Simulation summary

Crystal	Symmetry	System	Theory	Remark	Mean atomic volume [A^3/atom]	experiment
Al3P2As	P3m1, trigonal	-	DFT (PBEsol)	-	21.3	-
In2Al4NSb5	P3m1, trigonal	at 6 GPa	DFT (LDA)	-	24.7	-
Lu2O2S	P-3m1	-	SevenNet-0 (machine-learned potential)	-	15.4	-
InGa3Al2P2As4	P1, triclinic	P1 order with 36% unlike pairs	GFN1-xTB (tight binding)	-	23.0	-
Mg3SnO4	Pm-3m, cubic	-	SevenNet-0 (machine-learned potential)	-	12.0	-
Hf2GeTiO8	Pmm2	-	SevenNet-l3i5 (machine-learned potential)	-	10.9	-
BiFeO3	R3c, rhombohedral	-0.5% biaxial strain in the (0001) plane	PET-OMat-S (machine-learned potential)	not the ground state	12.8	unstrained BiFeO3 (R3c): volume 12.40 Å³/atom (10 K, diffraction)
SnSi3Ge4	Amm2, orthorhombic	-	DFT (LDA)	-	22.7	-
Co3Ni3P2As4	Cm	-	MACE-MPA-0 (machine-learned potential)	-	13.4	-
SnGe	I-4m2, tetragonal	+1% biaxial strain in the (110) plane	PET-OMAD-S (machine-learned potential)	-	22.8	-
SiGe	I-4m2, tetragonal	-	DFT (PBEsol)	-	16.7	-
double perovskite La2CrFeO6	R-3, rhombohedral	+3% uniaxial strain along [1-100]	DFT (PBEsol)	-	11.7	-
Ga2NP	R3m, rhombohedral	at 12 GPa	BLYP	-	15.4	-
Ta6CN2	P312, trigonal	+1.6% biaxial strain in the (10-10) plane	DFT (PBE)	-	13.9	-
Fe2PtNi	I4/mmm, tetragonal	-	EAM (force field)	-	11.8	-
SnSi3O8	C2, monoclinic	-	DFT (PBE)	-	14.6	-
Na3Zr3In2C2	P-4m2, tetragonal	-	MACE-MPA-0 (machine-learned potential)	-	20.2	-
Al2InGaO6	P-3m1, trigonal	+2.25% uniaxial strain along [0001]	CHGNet 0.3.0 (machine-learned potential)	-	10.7	-
BaSrHf2O6	P4/mmm	-	PET-MAD-S 1.6 (machine-learned potential)	-	14.2	-
BaSrZr2O6	P4/mmm	-	DFT (PBEsol)	-	14.4	-
WMo3	Pmma, orthorhombic	+2.4% uniaxial strain along [001]	PET-MAD-S 1.6 (machine-learned potential)	-	16.0	-
Ti2CdPb	Pmmm, orthorhombic	+1.5% biaxial strain in the (001) plane	DFT (PBEsol)	-	19.3	-
CuInGeSe4	I-4, tetragonal	+2% biaxial strain in the (001) plane	DFT (PBEsol)	-	25.2	-
ZnCd5Te6	P31m, trigonal	-1% biaxial strain in the (0001) plane	DFT (PBEsol)	-	32.7	-
CoAgSi2As2	R3m	-	DFT (PBEsol)	-	16.5	-
ReTaAs3	Cm, monoclinic	-	SevenNet-l3i5 (machine-learned potential)	-	18.0	-
Ga4ScAlN6	Cm, monoclinic	-	DFT (r2SCAN)	-	11.7	-
fcc Pt	-	-	GFN1-xTB (tight binding)	-	17.3	volume 15.08 Å³/atom (diffraction)
zinc-blende GaAs	-	+2% uniaxial strain along [110]	SevenNet-0 (machine-learned potential)	-	24.0	unstrained GaAs (F-43m): volume 22.59 Å³/atom (diffraction)
HgCdSe2	P3m1, trigonal	at 4 GPa	DFT (PBE)	-	28.0	-
Pd2GeSi	P4mm, tetragonal	-	DFT (PBE)	-	15.5	-
Ga2AlPAs2	P3m1, trigonal	-	WC	-	22.3	-